Within r2SCAN meta-GGA, Ag5Zn6 in Immm is found to have an atomic volume of 16 A^3/atom.

MgTiNi2Bi2 in I-42d was studied in r2SCAN meta-GGA, where its atomic volume equals 19 A^3/atom.

Within r2SCAN+rVV10, Nd2(XeF2)5(AsF6)6 in C2/m is found to have an atomic volume of 16 A^3/atom.

Within r2SCAN+rVV10, ZnIn2Cl4 in P21/m is found to have an atomic volume of 28 A^3/atom.

Zr6FeGe2 in P-62m was studied in r2SCAN meta-GGA, where its atomic volume equals 20 A^3/atom.

Within r2SCAN+U+rVV10, CsAg2MnBr8 in P-1 is found to have an atomic volume of 30 A^3/atom.

AuMo6Te6 in C2/m was studied in r2SCAN+rVV10, where its atomic volume equals 25 A^3/atom.

LaSb2 in Cmce was studied in r2SCAN+rVV10, where its atomic volume equals 31 A^3/atom.

Within r2SCAN+rVV10, CaPtBr5 in C2/c is found to have an atomic volume of 29 A^3/atom.

Within r2SCAN meta-GGA, MgNbZn2 in P4/mmm is found to have an atomic volume of 16 A^3/atom.

Within r2SCAN meta-GGA, CrZn4 in I4/m is found to have an atomic volume of 14 A^3/atom.

Within r2SCAN meta-GGA, NaPbB5O9 in P21/c is found to have an atomic volume of 11 A^3/atom. Measurements on it find a volume of 11.02 Å³/atom (296 K, diffraction).

TiCu4Au in F-43m was studied in r2SCAN meta-GGA, where its atomic volume equals 13 A^3/atom.

SrRuAgP in P4/nmm was studied in r2SCAN meta-GGA, where its atomic volume equals 22 A^3/atom.

LaYMg2 in Fm-3m was studied in r2SCAN meta-GGA, where its atomic volume equals 30 A^3/atom.

Within r2SCAN meta-GGA, Ag8Au3 in C2/m is found to have an atomic volume of 17 A^3/atom.